Simulation summary

Na3Ba2CaP2As (Amm2) | r2SCAN | atomic volume: 27 Å³ per atom
ordered Mg0.2Zn0.8Se (I-4, no. 82) | MACE-MPA-0 (machine-learned potential) | atomic volume: 24 Å³ per atom
SnS2 (Fd-3m, no. 227) | PET-OMAD-S+D3(BJ) (machine-learned potential) | atomic volume: 22 Å³ per atom
CaRuIrAs2 (I-4m2, no. 119) | r2SCAN | atomic volume: 19 Å³ per atom
BSe (R-3m, no. 166), P = 0.5 GPa | r2SCAN+D3(BJ) | atomic volume: 16 Å³ per atom
BaAg2S2 (I41/amd) | HSE06 | atomic volume: 27 Å³ per atom [experimental value: BaAg2S2 (P-3m1): volume = 23.97 Å³/atom (diffraction)]
Ti5ZnAl4 (P4/mmm, no. 123) | PET-MAD-S 1.6 (machine-learned potential) | atomic volume: 16 Å³ per atom
W2Al2SO7 (Imm2, no. 44) | r2SCAN | atomic volume: 11 Å³ per atom
Ca3IrAl3Si2 (P-62m) | SCAN | atomic volume: 20 Å³ per atom
Mg3Hf4Zr2 (P-1, no. 2), P = 2 GPa | PET-MAD-S 1.6 (machine-learned potential) | atomic volume: 22 Å³ per atom
ordered Sr0.5Ca0.5In2O4 (F-43m, no. 216) | r2SCAN | atomic volume: 15 Å³ per atom
CoGe (Pnma, no. 62), (010) biaxial strain, ε = -2% | PET-OMAD-S (machine-learned potential) | atomic volume: 13 Å³ per atom
ZrTi2Ru (P4/mmm, no. 123) | TM | atomic volume: 17 Å³ per atom
ordered AlP0.75Sb0.25 (Amm2, no. 38), uniaxial [100] strain of +2% | PET-OMat-S (machine-learned potential) | atomic volume: 23 Å³ per atom
BaYAgS3 (Cmcm, no. 63) | PBEsol | atomic volume: 23 Å³ per atom
B7NAs6 (R3) | GFN1-xTB (tight binding) | atomic volume: 12 Å³ per atom
MgZn2O3 (Cmc21, no. 36) | r2SCAN | atomic volume: 12 Å³ per atom
ordered Al0.5Ga0.5SbO4 (P2, no. 3) | PET-OMat-S (machine-learned potential) | atomic volume: 11 Å³ per atom
AsSAt (P21/m) | HSE06 | atomic volume: 34 Å³ per atom
Zr3Cu2 (I4/mmm), at 4 GPa | SOGGA11 | atomic volume: 18 Å³ per atom
KGaGeS4 (I-4, no. 82) | HSE06 | atomic volume: 26 Å³ per atom
In2Ga3P2Sb3 (R3m) | LDA | atomic volume: 27 Å³ per atom
NaAuC2 (P4/mmm) | TM | atomic volume: 17 Å³ per atom
VCr (Pm-3m, no. 221) | PBEsol | atomic volume: 12 Å³ per atom